Calculated properties

With OFR2, we obtain for sulvanite copper niobium selenide (#215) a lattice constant a of 5.601 Å. In the lab, it shows a = 5.638 Å (X-ray diffraction).

Calculations on wolframite-type manganese molybdate (#13) with HSE06 yield a calculated bandgap energy of 2.81 eV.

With HSEsol, we obtain for 1:2 ordered perovskite barium magnesium niobate a clamped-ion dielectric permittivity ε(∞) of 4.30.

Calculations on RhGe (Pnma) with r2SCAN yield a formation enthalpy of -0.56 eV atom⁻¹. As measured, it has a formation enthalpy of -110 kJ/mol (by direct synthesis calorimetry).

With PBEsol, we obtain for olivine lithium manganese phosphate a static relative permittivity of 10.3.

Calculations on Heusler Co2TiAl (Fm-3m) with r2SCAN yield a lattice constant a of 5.820 Å. Measurements on it find a = 5.847 Å (L2_1 (Heusler)).

Calculations on orthorhombic gadolinium scandate with r2SCAN+D4 yield a m_spin(Gd) of 6.85 μB.

Calculations on Hf5Sn3 (P63/mcm) with PBEsol yield a formation enthalpy of -0.45 eV atom⁻¹.

With revPBE+D3, we obtain for thulium nickel borocarbide (#139) a formation enthalpy of -0.54 eV atom⁻¹.

With r2SCAN+rVV10, we obtain for CsNbB₂O₆ (#31) a lattice constant a of 7.555 Å, a length of lattice vector b of 3.962 Å and a unit-cell edge length c of 9.680 Å. Experimentally, it has a = 7.527, b = 3.988, c = 9.717 Å (diffraction, on the paper's own axes).

With BLYP, we obtain for FeV2O4 (Fd-3m) an isotropic shear modulus of 43.5 GPa, an E_iso of 120 GPa, an orientation-averaged Poisson's ratio of 0.382, a c11 of 212 GPa, a c12 of 150 GPa and a c13 of 150 GPa.

Calculations on CeAl2 (Fd-3m) with HSE06 yield a formation enthalpy of -0.62 eV atom⁻¹. As measured, CeAl2 (Fd-3m) has a formation enthalpy of -39 kcal/mol, or -0.564 eV/atom (298 K).